Computed values

Crystal & Space group & Theory & Formation energy [eV per atom] & expt. \\
\hline
AuAlTe₂ & I4̄2d & HSE06+D3 & -0.3 & - \\
PrCu₂Ga₃ & P6/mmm & DFT-r2SCAN & -0.5 & - \\
ordered Ba₀.₇₅Sr₀.₂₅Si & Pmm2 & DFT-r2SCAN & -0.5 & - \\
BaPt₃Zn₂ & Cmcm & optB86b-vdW & -0.6 & - \\
ordered Cd₀.₅Zn₀.₅Sb₁.₅As₀.₅ & P4₁ & DFT-r2SCAN & -0.1 & - \\
Hf4AsN4Br2 & R-3m & r2SCAN+D4 & -1.8 & - \\
CoGaTe₃ & P3̄m1 & r2SCAN+rVV10 & -0.2 & - \\
LuHfN₂ & I4₁/amd & DFT-r2SCAN & -2.0 & - \\
LaSbSiO₆ & P3̄1c & DFT-r2SCAN & -2.7 & - \\
Hg₄As₆O₁₁ & C2/c & r2SCAN+rVV10 & -1.0 & - \\
Sc₃HfSi₄O₁₃N & C2/m & DFT-r2SCAN & -3.3 & - \\
Mg₂Nb₂Ag₅In & P4mm & DFT-PBEsol & 0.0 & - \\
Bi₂Sb₂Te₃ & R3̄m & r2SCAN+rVV10 & -0.2 & - \\
Zn₃SbI₃ & Pmn2₁ & DFT-r2SCAN & -0.4 & - \\
L21 Co₂MnSi & - & DFT-r2SCAN & -0.5 & formation enthalpy = -169 kJ/mol (at 298 K, by direct synthesis calorimetry) \\
In3Te2S & Imm2 & DFT-r2SCAN & -0.4 & - \\
MgGa2SiAs4 & I-42m & DFT-HSE06 & -0.4 & - \\
PdAu₂Si₂Se₆ & Pbam & r2SCAN+rVV10 & -0.3 & - \\
Zr₅In₃B & P6₃/mcm & DFT-PBEsol & -0.5 & - \\
Cs₂HgGeTe₄ & C2/c & r2SCAN+rVV10 & -0.7 & - \\
CsFeO2 & Fd-3m & r2SCAN+U & -1.8 & - \\
LaAuPb & P6₃mc & DFT-r2SCAN & -0.8 & - \\
CaHfZrN₃ & P3m1 & DFT-PBEsol & -1.8 & - \\
KTlRe₂O₈ & I4̄ & DFT-r2SCAN & -1.9 & - \\